tetragonal Th4AsP3Te4 (I-42m) was studied in r2SCAN+SOC (remark: doubtful: the cell and its end members may not have kept one structure), where its mixing energy relative to ThAsTe and ThPTe in the P4/nmm structure equals 2.301 meV per atom.
Within DFT-PBEsol, orthorhombic GdCo2Ni3 (Cmmm) (remark: not the ground state) is found to have a computed band-gap energy of 0.00 eV.
The point defect V_N (q = 0) (site 5 of 8) in monoclinic Sn3Ge3N8 (Pm) (28-atom supercell, referenced to the pure elements) was studied in DFT (LDA) (remark: doubtful: it includes the strain energy of another functional's geometry), where its ΔEf equals 2.63 eV.
the trigonal CO2(0001) surface (P3121) (t_film = 7.7 Å) was studied in PBE+D3(BJ), where its ionization potential (IP) equals 9.21 eV.
Within optB88-vdW, monoclinic NbSnS4 (P2/m) is found to have a mean density of states in a window of roughly ±0.4 eV centred on EF of 0.361 states/eV per atom.
Within DFT-r2SCAN, a (001) film of CoAl2 (about 8 Å thick, with Ga for the outermost Al) is found to have a mean density of states in a window of roughly ±0.2 eV centred on EF of 0.293 states/eV per atom, a spin polarization near the Fermi level of 43.60 % and a largest on-site spin moment of 1.216 Bohr magnetons.
sphalerite-type CdSe was studied in bond-order (force field), where its volume equals 27.6 Å³ per atom. In experiments on CdSe (P63mc), the volume is 28.05 Å³/atom (diffraction).
Within DFT-PBEsol, the monoclinic FeAs4(001) surface (C2/c) (t_film = 8.9 Å) (remark: doubtful) is found to have a mean nearest-neighbour distance of 2.293 angstrom, a film thickness (nucleus to nucleus) of 6.861 angstrom and a minimum interatomic distance of 2.209 angstrom.
the trigonal InGaAl2O6(10-10) surface (P-3m1) (t_film = 8.2 Å) was studied in DFT-PBEsol, where its computed direct band gap equals 1.820 eV.
Within DFT-PBE, the point defect Zr_Ti (site 2 of 3) in orthorhombic Ti3WAl8 (Amm2) (sublattice concentration 1/9) is found to have a mean density of states in a window of roughly ±0.4 eV centred on EF of 0.511 states/eV per atom.
the tetragonal K2MgH2F2(001) surface (I4/mmm) (t_film = 19.9 Å) was studied in HSE06@PBE, where its electron affinity χ equals 0.69 eV.
Within DFT-PBEsol, In substituting for Mg (site 2 of 2) in Mg3B2O6 (Pnnm) (1 in 12) is found to have an energy of substitution of 5.25 eV.
the monoclinic TaNbAl6(010) surface (C2/m) (t_film = 5.8 Å) was studied in DFT-PBE, where its mean nearest-neighbour distance equals 2.714 angstrom, its film thickness (nucleus to nucleus) equals 3.899 angstrom and its minimum interatomic distance equals 2.679 angstrom.
Within DFT-HSE06, the point defect Cl_S (site 1 of 2) in rhombohedral Ga2SeS (R3m) (sublattice concentration 1/8) (remark: doubtful) is found to have a total magnetic moment per cell of 0.500 Bohr magnetons and a largest on-site spin moment of 0.041 Bohr magnetons.
The point defect V_Ni (q = 0) in tetragonal Fe2Ni (I4/mmm) ((001)-oriented, in-plane biaxial strain of -0.5%, supercell size 27 atoms) was studied in DFT (LDA), where its mean density of states in a window of roughly ±0.4 eV centred on EF equals 1.263 states/eV per atom, its spin polarization near the Fermi level equals 8.04 %, its total magnetic moment per cell equals 42.48 Bohr magnetons and its largest on-site spin moment equals 2.127 Bohr magnetons.
Within RPBE, a (110) thin film of W (thickness ≈ 11 Å, Au substituted for the outermost W) is found to have a mean density of states in a window of roughly ±0.2 eV centred on EF of 0.707 states/eV per atom.
the rhombohedral NaBiS2(11-20) surface (R-3m) (t_film = 4.0 Å) was studied in DFT-PBEsol, where its mean nearest-neighbour distance equals 2.570 angstrom, its film thickness (nucleus to nucleus) equals 1.674 angstrom and its minimum interatomic distance equals 2.517 angstrom.
A 2D sheet of trigonal HfSSe (P3m1) (3L) was studied in DFT-PBEsol, where its ionization potential (IP) equals 5.70 eV.
The (010) surface of CoNiB (Ima2) (9.8 Å film) was studied in DFT-PBEsol, where its specific surface energy equals 3.24 J/m^2.
rhombohedral ZrTiN2 (R-3m) was studied in vdW-DF-cx, where its computed band-gap energy equals 0.00 eV.
Within DFT-HSE06, a sheet of TiPt2TeSSe4 is found to have a computed band-gap energy of 0.75 eV.
Within DFT-PBE, hexagonal Pd6Si2Ge (P-6) is found to have a crystallographic density Dx of 9.567 g cm⁻³, a mean nearest-neighbour distance of 2.501 angstrom, an a-axis length of 6.627 angstrom, a lattice parameter c of 3.501 angstrom, a mean nearest-neighbour (NN) distance of silicon for a coordination number of 9 of 2.531 angstrom and a mean nearest-neighbour (NN) distance of germanium for a coordination number of 9 of 2.692 angstrom.
CaBe2As2 (C2/m) was studied in DFT-PBE, where its a-axis length equals 6.723 angstrom, its b-axis lattice constant equals 3.883 angstrom, its lattice parameter c equals 6.811 angstrom, its crystallographic density Dx equals 3.885 g cm⁻³, its mean nearest-neighbour distance equals 2.455 angstrom and its mean nearest-neighbour (NN) distance of arsenic for a coordination number of 4 equals 2.333 angstrom.
Within DFT-PBE, the orthorhombic GaAl2Sb2As(100) surface (Imm2) (t_film = 4.3 Å) is found to have a computed direct band gap of 1.577 eV.
the trigonal Ga2BAs3(11-20) surface (P3m1) (t_film = 5.8 Å) was studied in DFT-HSE06, where its computed direct band gap equals 0.884 eV.
Within DFT-PBE, the rhombohedral GaAlAsBi(11-20) surface (R3m) (t_film = 8.6 Å) is found to have a specific surface energy of 0.34 J/m^2.
the cubic MgAg2La(110) surface (Fm-3m) (t_film = 7.6 Å) was studied in r2SCAN+D4 (remark: doubtful: it includes the strain energy of another functional's geometry), where its specific surface energy equals 0.91 J/m^2.
the rhombohedral PtCu(10-11) surface (R-3m) (t_film = 4.6 Å) was studied in DFT-PBE, where its computed band-gap energy equals 0.00 eV.
Within DFT-PBE, the (0001) surface of Al2Cu (P-3m1) (12.4 Å film) is found to have a computed band-gap energy of 0.00 eV. Experimentally, bulk Al2Cu (Al2Cu type, I4/mcm) has a band gap of 0 eV (a metal, no gap).
Within rigid-ion Morse (force field), the monoclinic Li4SiGeO6(010) surface (Cm) (t_film = 4.7 Å) is found to have a specific surface energy of 0.77 J/m^2.
orthorhombic SeS3 (Cmc21) was studied in PBE+D3(BJ) (remark: doubtful: the cell and its end members may not have kept one structure), where its alloy formation energy referenced to the Pbam phases of selenium and sulfur equals 21.31 meV per atom.
Within SevenNet-0 (machine-learned potential), monoclinic LiSc2NbO6 (Pm) is found to have a formation energy of -2.96 eV per atom.